crystal; symmetry; case; experiment; theory; remark; result
SnGeSeTe; -; atomically thin sheet; -; rev-vdW-DF2; -; theoretical smallest valence-to-conduction band gap at the same k-point 0.768 eV
TaSiGe; F222; -; -; MS2; -; density of states within about 0.2 eV of the Fermi energy 0.265 states/eV per atom
As; -; sheet, +1% biaxial strain in its plane; -; PBE+D3; -; conduction band minimum below the vacuum level 3.7 eV
Mg₂Zn₂S₃Se; P3m1; +2.4% biaxial strain parallel to (10-10), zero out-of-plane strain; -; r2SCAN; -; hole effective mass (harmonic mean over directions) 0.634 mₑ
Al₃InP₄; P-43m; +1% isotropic strain within the (001) plane; -; PBEsol; without LO-TO splitting; highest optical phonon frequency at Γ 418 1/cm
TaPbSe₂; P-6m2; -2% axial strain in the [11-20] direction; unstrained TaPbSe2 (P-6m2): volume 23.96 Å³/atom (diffraction); r2SCAN; -; V/N 24 A^3/atom
As4N3F3; C2/m; -; -; PBE+rVV10L; doubtful: it includes the strain energy of another functional's geometry; ΔEf -0.4 eV per atom
NbS₂Cl₂; C2/m; -2.4% axial strain in the [100] direction; -; GW (G₀W₀@PBE); -; theoretical smallest valence-to-conduction band gap at the same k-point 2.555 eV
Co₂Cu₃; R-3m; -; -; PBEsol; -; ΔEf 0.0 eV per atom
CoNi₂Cu₂; I4/mmm; -; -; PET-OMat-S (machine-learned potential); -; ΔEf 0.1 eV per atom
GaAlO₃; Cm; +3% isotropic strain within the (100) plane; -; WC; -; conduction-band effective mass 0.30 mₑ
CSi₃O₈; C2/m; -; -; PBEsol; without LO-TO splitting; highest optical phonon frequency at Γ 975 1/cm
ThFe₂; Fd-3m; -; -; LDA; -; magnetic moment per atom 1.0 Bohr magnetons per atom
TaNbAl₆; P-6m2; -; -; PET-MAD-S 1.6 (machine-learned potential); -; softest optical mode frequency at q = 0 (negative if unstable) -112.7 1/cm
gamma′-Fe₄C; Pm-3m; +3% biaxial strain parallel to (001), zero out-of-plane strain; -; PBE; -; "density of states at the Fermi energy 1.267 states/eV per atom; DOS spin polarization near EF -43.30 %; maximum local spin moment 3.098 μ_B; average in-plane stress (tensile positive) 10.73 GPa"
In5N2P3; Imm2; -; -; PBEsol; -; V/N 21 A^3/atom